Computed values

| Crystal | Symmetry | Case | Method | Result | experiment |
|---|---|---|---|---|---|
| MgBeSi₂As₄ | I4̄ | -1% biaxial strain parallel to (001) | MN15 | calculated smallest direct gap 2.987 eV; energy relative to the unstrained cell 1.574 meV/atom; mean in-plane stress, positive in tension -1.118 GPa | - |
| Ba₂SiTeSe₃ | P2₁/m | - | B3LYP | calculated smallest direct gap 3.094 eV | - |
| C12H8N2S4 | P-1 | - | HSE06+D3(BJ) | calculated smallest direct gap 2.121 eV | - |
| PbSnTe₂ | P4/mmm | - | HSE06 | calculated smallest direct gap 0.338 eV | - |
| BaAs₃ | P2₁/c | at the lattice parameters of BaP₃ | HSE06 | calculated smallest direct gap 1.591 eV; hole mass (harmonic mean over directions) 0.799 m_e; median energy of the optical transitions 3.986 eV | - |
| C6H8B2O4 | P-1 | - | LDA | calculated smallest direct gap 3.404 eV | - |
| Hf₂SnGeO₈ | Cmmm | at the lattice parameters of Hf₂TiGeO₈ | evGW0@PBEsol | calculated smallest direct gap 4.278 eV | - |
| SiO2 | I4/m | - | HSE06 | calculated smallest direct gap 8.492 eV | SiO2 (P42/mnm): optical gap = 8.75 eV (single crystal, 290 K, optical absorption threshold) |